DFT results

crystal; space group; method; result; lab value
Cs₂W₃O₉(TeO₃); P6₃; vdW-DF-cx; "a-axis lattice constant 7.352 Å; unit-cell parameter c 12.303 Å"; a = 7.328, c = 12.408 Å (296 K, diffraction)
B1 lanthanum monotelluride; -; PBE0; a-axis lattice constant 6.455 Å; a = 6.422 Å (diffraction)
tetragonal lanthanum carbide; -; revPBE+D3; "a-axis lattice constant 3.907 Å; unit-cell parameter c 6.535 Å"; a = 3.94, c = 6.572 Å (body-centred tetragonal)
cubic silicon diarsenide; -; rVV10; a-axis lattice constant 6.187 Å; a = 6.023 Å (diffraction)
Li₂O (lithia); Fm3̄m; optB88-vdW; a-axis lattice constant 4.600 Å; a = 4.611 Å (anti-fluorite, 298 K)
Cs₂Cd₃Te₄; Ibam; revPBE+D3; "a-axis lattice constant 6.712 Å; b 13.008 Å; unit-cell parameter c 15.523 Å"; a = 6.667, b = 13.01, c = 15.39 Å (diffraction, on the paper's own axes)
ε-FeSi; P213; r²SCAN+D3; a-axis lattice constant 4.383 Å; a = 4.49 Å (cubic)
C15 LuRh2; Fd-3m; HSE06; a-axis lattice constant 7.408 Å; a = 7.404 Å (C15)
CsDyCdSe₃; Cmcm; optB88-vdW; "a-axis lattice constant 4.267 Å; b 15.888 Å; unit-cell parameter c 11.116 Å"; a = 4.242, b = 15.827, c = 11.083 Å (153 K, diffraction, on the paper's own axes)
Pd₂MnSn; Fm3̄m; r²SCAN+D3; a-axis lattice constant 6.354 Å; a = 6.383 Å (polycrystal, X-ray diffraction)
CoBr₂ (cobalt dibromide); P3̄m1; vdW-DF-cx; "a-axis lattice constant 3.654 Å; unit-cell parameter c 5.996 Å"; a = 3.7, c = 6.13 Å (CdI2 type (C6))
Er-211 (Er-211); -; r²SCAN+U; "a-axis lattice constant 12.066 Å; b 5.619 Å; unit-cell parameter c 7.076 Å"; a = 12.142, b = 5.646, c = 7.107 Å (diffraction, on the paper's own axes)